BiRu₂AsO₆ [#146] by MACE-MPA-0 (machine-learned potential) (remark: doubtful: it relaxed to a cell whose proportions differ from the given one's by over 8%) => elastic constant C44 37.38 GPa, Poisson's ratio (Hill average) 0.362, longitudinal speed of sound in a polycrystal 4.086 km/s, transverse speed of sound in a polycrystal 1.902 km/s, elastic Debye temperature 272.7 K
wurtzite cadmium telluride [#186] by SevenNet-l3i5+D3(BJ) (machine-learned potential) => elastic constant C44 9.36 GPa, Poisson's ratio (Hill average) 0.384, longitudinal speed of sound in a polycrystal 3.083 km/s, transverse speed of sound in a polycrystal 1.340 km/s, elastic Debye temperature 137.9 K; vs experiment: CdTe (F-43m): Poisson's ratio 0.4, Debye temperature 158 K; CdTe (zincblende, F-43m): longitudinal speed of sound 3.4 km/s (300 K), transverse speed of sound 1.7 km/s (300 K)
Zn₂SSe [#160] by CHGNet 0.3.0+D3(BJ) (machine-learned potential) => elastic constant C44 12.55 GPa, Poisson's ratio (Hill average) 0.418, longitudinal speed of sound in a polycrystal 4.684 km/s, transverse speed of sound in a polycrystal 1.760 km/s, elastic Debye temperature 215.3 K
W2NbCN2 [P3m1] by PET-OMAD-S (machine-learned potential) => elastic constant C44 162.1 GPa, Poisson's ratio (Hill average) 0.277, longitudinal speed of sound in a polycrystal 6.558 km/s, transverse speed of sound in a polycrystal 3.643 km/s, elastic Debye temperature 553.4 K
BiSbSeTe2 [R3m] by PBEsol+D3(BJ) => elastic constant C44 42.10 GPa
IrRhCu₆ [#187] by PET-OMAD-S (machine-learned potential) => elastic constant C44 40.66 GPa, Poisson's ratio (Hill average) 0.387, longitudinal speed of sound in a polycrystal 4.660 km/s, transverse speed of sound in a polycrystal 2.001 km/s, elastic Debye temperature 293.8 K
Al2S3 [R-3c] by PET-OMat-S (machine-learned potential) => elastic constant C44 44.35 GPa
Mn₃Ru₃In₂C₂ [#115] by MACE-MPA-0 (machine-learned potential) => elastic constant C44 72.33 GPa
Ti₂NbCN₂ [#164] by MACE-MPA-0 (machine-learned potential) => elastic constant C44 204.8 GPa
SnAlS₂F [#123] by PBEsol => elastic constant C44 48.53 GPa
MnH₂O₂ [#164], cell parameters taken from MgH₂O₂ by LDA => elastic constant C44 37.19 GPa, largest spin moment on one atom 4.779 μB, Poisson's ratio (Hill average) 0.323; vs experiment: unstrained MnH2O2 (trigonal, P-3m1): ordered moment 4.9 μB (for Mn, 4.2 K)
HgGaSn₂O₆ [#146] by SevenNet-0 (machine-learned potential) => elastic constant C44 32.13 GPa, Poisson's ratio (Hill average) 0.339, longitudinal speed of sound in a polycrystal 4.667 km/s, transverse speed of sound in a polycrystal 2.301 km/s, elastic Debye temperature 330.0 K
Mg₄Zn₃O₇ [#166] by SevenNet-0 (machine-learned potential) => elastic constant C44 58.01 GPa, Poisson's ratio (Hill average) 0.302, longitudinal speed of sound in a polycrystal 7.095 km/s, transverse speed of sound in a polycrystal 3.780 km/s, elastic Debye temperature 586.0 K
La2YAl3O9 [P4/mmm] by MACE-MPA-0 (machine-learned potential) => elastic constant C44 138.3 GPa, Poisson's ratio (Hill average) 0.240, longitudinal speed of sound in a polycrystal 7.726 km/s, transverse speed of sound in a polycrystal 4.520 km/s, elastic Debye temperature 674.5 K
InGaAlSb₃ [#156] by PET-MAD-S 1.6 (machine-learned potential) => elastic constant C44 21.42 GPa, Poisson's ratio (Hill average) 0.277, Vickers hardness (empirical estimate) 3.674 GPa, longitudinal speed of sound in a polycrystal 3.920 km/s, transverse speed of sound in a polycrystal 2.177 km/s, elastic Debye temperature 229.6 K
4H-germanium by PBEsol => elastic constant C44 39.41 GPa, Poisson's ratio (Hill average) 0.217, Vickers hardness (empirical estimate) 6.845 GPa, longitudinal speed of sound in a polycrystal 4.871 km/s, transverse speed of sound in a polycrystal 2.928 km/s, elastic Debye temperature 340.0 K; vs experiment: Ge (Fd-3m): longitudinal speed of sound 5.18 km/s (293 K), Debye temperature 360 K (approximate value); Ge (cubic, Fd-3m): Poisson's ratio 0.278, transverse speed of sound 3.2 km/s; Ge (diamond, Fd-3m): Vickers hardness 780 kgf/mm²
Mn6SiGeC2 [P4/mmm] by MACE-MPA-0 (machine-learned potential) => elastic constant C44 48.52 GPa
ScAlN₂ [#166] by MACE-MPA-0 (machine-learned potential) => elastic constant C44 126.1 GPa
InSr₂VO₆ [#123] by PET-MAD-S 1.6 (machine-learned potential) => elastic constant C44 69.19 GPa, Poisson's ratio (Hill average) 0.260, longitudinal speed of sound in a polycrystal 6.863 km/s, transverse speed of sound in a polycrystal 3.910 km/s, elastic Debye temperature 552.9 K
zinc silicon nitride (ZnSiN₂) [#156] by PET-MAD-S 1.6 (machine-learned potential) => elastic constant C44 83.50 GPa
hexagonal indium nitride by PET-MAD-S 1.6 (machine-learned potential) => elastic constant C44 48.64 GPa, Poisson's ratio (Hill average) 0.327, Vickers hardness (empirical estimate) 8.231 GPa, longitudinal speed of sound in a polycrystal 5.550 km/s, transverse speed of sound in a polycrystal 2.815 km/s, elastic Debye temperature 376.4 K; vs experiment: Knoop hardness 1140 kgf/mm² (wurtzite), Debye temperature 660 K (298 K); InN (P63mc): C44 55 GPa (film, grazing-incidence inelastic x-ray scattering)
TiMoCo4 [P-6m2] by EAM (force field) => elastic constant C44 45.03 GPa
Mn2SiO4 [I-42m] by PET-OMat-S (machine-learned potential) (remark: not the ground state) => elastic constant C44 32.73 GPa, Poisson's ratio (Hill average) 0.368, longitudinal speed of sound in a polycrystal 5.967 km/s, transverse speed of sound in a polycrystal 2.725 km/s, elastic Debye temperature 377.2 K; vs experiment: Mn2SiO4 (Pnma): transverse speed of sound 3.634 km/s (300 K, isotropic average, from elastic constants), Debye temperature 535 K (300 K, from elastic constants); Mn2SiO4 (olivine, Pnma): Poisson's ratio 0.314 (single crystal, 298 K, Hill average of single-crystal constants, resonance), longitudinal speed of sound 6.988 km/s (single crystal, 298 K, Hill average of single-crystal constants, resonance)
Co₆ZrNiGe₅ [#187] by PET-OMat-S (machine-learned potential) => elastic constant C44 66.23 GPa
rutile germania [#136] by rigid-ion Morse (force field) => elastic constant C44 168.8 GPa, Poisson's ratio (Hill average) 0.256, longitudinal speed of sound in a polycrystal 9.014 km/s, transverse speed of sound in a polycrystal 5.164 km/s, elastic Debye temperature 809.2 K; vs experiment: C44 161.5 GPa (rutile structure, 298 K), Poisson's ratio 0.256 (rutile, 293 K, Hill average of single-crystal elastic constants, ultrasonic pulse), longitudinal speed of sound 8.56 km/s (rutile, 293 K, Hill average of single-crystal elastic constants, ultrasonic pulse), transverse speed of sound 4.9 km/s (rutile, 298 K), Debye temperature 870 K (tetragonal)
Na₂InSn [#194] by MACE-MPA-0 (machine-learned potential) => elastic constant C44 5.01 GPa, Poisson's ratio (Hill average) 0.412
HfSi7C8 [P3m1] by SevenNet-l3i5 (machine-learned potential) => elastic constant C44 45.38 GPa, Poisson's ratio (Hill average) 0.309, longitudinal speed of sound in a polycrystal 8.335 km/s, transverse speed of sound in a polycrystal 4.384 km/s, elastic Debye temperature 652.9 K
Ir₂NiCu₃ [#164] by MACE-MPA-0 (machine-learned potential) => elastic constant C44 68.16 GPa, Poisson's ratio (Hill average) 0.322, longitudinal speed of sound in a polycrystal 4.788 km/s, transverse speed of sound in a polycrystal 2.455 km/s, elastic Debye temperature 349.2 K
In₂GaAlSb₄ [#160] by PBEsol => elastic constant C44 21.29 GPa, Poisson's ratio (Hill average) 0.285, Vickers hardness (empirical estimate) 3.546 GPa, longitudinal speed of sound in a polycrystal 3.835 km/s, transverse speed of sound in a polycrystal 2.103 km/s, elastic Debye temperature 220.3 K
TiTa₅C₆ [#164] by PET-OMAD-S (machine-learned potential) => elastic constant C44 207.2 GPa
MnFePt₆ [#123] by MACE-MPA-0 (machine-learned potential) => elastic constant C44 110.2 GPa
Al₂AsSb [#160] by SevenNet-l3i5 (machine-learned potential) => elastic constant C44 20.95 GPa